[r2SCAN] Co2NiSi2Ti (space group Pmn21), (100) facet, 7.2 Å thick: N(E) within ~0.2 eV of E_F = 0.655 states/eV per atom
[MACE-MPA-0 (machine-learned potential)] CsRb2S2Se2Ta (space group Fmm2): enthalpy of formation = -1.22 eV/atom
[r2SCAN+D3(BJ)] CF2Sc2 (space group P-3m1) (remark: doubtful): hole conductivity effective mass (directional harmonic mean) = 1.083 m₀
[HSE06] BeHg3S4 (space group P-43m) (remark: doubtful: it includes the strain energy of another functional's geometry): enthalpy of formation = -0.40 eV/atom
[PBEsol] delafossite AgAlO2 (space group R-3m), Ru-for-Al substitution, 1/7 substitution: net magnetic moment of the simulation cell (spin only) = 1 μ_B, largest on-site spin moment = 0.606 μ_B
[PBEsol] LaPd (space group Pnma), Ag-for-Pd substitution, 1/16 substitution: substitutional energy = 1.07 eV
[N12] SrLa2SnO6 (space group P21/c): theoretical direct band gap = 2.047 eV
[PBEsol] Ir2Pt (space group P-3m1), Ag substituting for Pt, 1 in 9: substitutional energy = 0.72 eV
[r2SCAN+D3(BJ)] ordered PtS0.5SeTe0.5 (space group Pm): lattice parameter a = 5.213 angstrom, lattice parameter b = 3.767 angstrom, c lattice constant = 13.03 angstrom
[AM05] ordered Cd0.75Zn0.25S (space group Amm2), neutral Cd vacancy (site 1 of 2), pure-element reservoirs, 32-atom supercell (remark: doubtful: it includes the strain energy of another functional's geometry): E_f = 3.92 eV
[PBEsol] CuGeInO4 (space group Cc): theoretical occupied-unoccupied gap = 0.190 eV
[PBEsol] Cu4La4O4SSe3 (space group P4mm), neutral Cu vacancy, pure-element reservoirs, 32-atom supercell: E_f = 0.21 eV
[HISS] BeTe9Zn8 (space group R3m), two widely spaced dopants (remark: doubtful: it includes the strain energy of another functional's geometry): defect–defect interaction energy (negative if attractive) = -0.057 eV
[PBEsol] Fe5MnNi3Pd (space group P4mm) (remark: doubtful): enthalpy of formation = 0.00 eV/atom
[r2SCAN] AlB2NSb2 (space group Cm): V/N = 15.8 Å3/atom
[mTASK] Ta2IrB2 (space group P4/mbm), neutral Ir-on-Ta antisite, 30-atom cell: N(E) within ~0.4 eV of E_F = 0.373 states/eV per atom
[HSE06] Ru3ScSn2 (space group P-3m1), neutral Sn vacancy (site 2 of 3), 36-atom supercell (remark: doubtful): N(E) within ~0.4 eV of E_F = 0.406 states/eV per atom
[r2SCAN+SOC] AlCa2Rh4Si3 (space group C222), Sb-for-Si substitution (4-fold site), 1/9 substitution (remark: doubtful: it includes the strain energy of another functional's geometry): substitutional energy = 0.41 eV
[PBEsol] NiTe (space group R3m), Se substituting for Te, 1 in 15: substitutional energy = -0.07 eV
[r2SCAN] CdHg3Se4 (space group I-42m), In substituting for Cd, 1 in 4: lattice parameter a = 6.207 angstrom, c lattice constant = 12.34 angstrom, mean dopant–neighbour distance over the 4 closest atoms = 2.636 angstrom, ΔV/V (per-atom volumes) = 0.964 %
[r2SCAN] GaIn5Sb6 (space group C2), (100) facet, 6.8 Å thick: theoretical electronic band gap = 0.51 eV
[TM] AgLaPb, film, in (11-20) orientation,, about 7 Å thick, with gold in place of the outermost silver (remark: doubtful): N(E) within ~0.2 eV of E_F = 0.562 states/eV per atom
[GAM] HgSe (space group Pmmn), (001) facet, 6.4 Å thick: IP = 4.68 eV [observed: HgSe (F-43m): ionisation energy = 5.8 eV (photoelectric threshold)]
[PET-OMAD-S (machine-learned potential)] ordered Cd0.8Zn0.2Te (space group I-4): enthalpy of formation = -0.38 eV/atom
[PBEsol] Ni9ZnSi2 (space group P4/mmm), neutral Zn-on-Si antisite, 48-atom cell, from the pure elements: E_f = 1.63 eV
[r2SCAN] AuPt2Y3Zn3 (space group P31m): N(E) within ~0.4 eV of E_F = 0.622 states/eV per atom
[MACE-MPA-0 (machine-learned potential)] Ba2O6SrZn3 (space group C2): incompressibility = 81 GPa
[r2SCAN] Sc12Ir2TeSe3 (space group P-6): N(E) within ~0.4 eV of E_F = 0.955 states/eV per atom, alloy formation enthalpy from the P-62m parent compounds Sc6IrTe2 and Sc6IrSe2 = 5.883 meV atom⁻¹
[HISS] BaGe2Mn2 (space group I4/mmm): N(E) within ~0.2 eV of E_F = 0.241 states/eV per atom, spin polarization ratio near the Fermi energy = 77.54 %, largest on-site spin moment = 4.071 μ_B [observed: ordered moment = 3.6 μB (for Mn, roughly, at 2 K, by neutron diffraction)]
[HSE06] AgCuF6 (space group R-3), (10-10) facet, 4.5 Å thick: IP = 10.29 eV
[PBEsol] ordered Ga0.8Al0.2As (space group Imm2), (100) facet, 4.0 Å thick: surface formation energy = 0.59 J m-2
[r2SCAN+rVV10] CoLaN3 (space group C2/m), Fe-for-Co substitution, Fe doping level: 12.5% (remark: doubtful: the cells may be in different spin or electronic states, so their differences needn't come from the stated change): theoretical width of the largest electronic gap close to E_F = 0.652 eV, theoretical occupied-unoccupied gap = 0.652 eV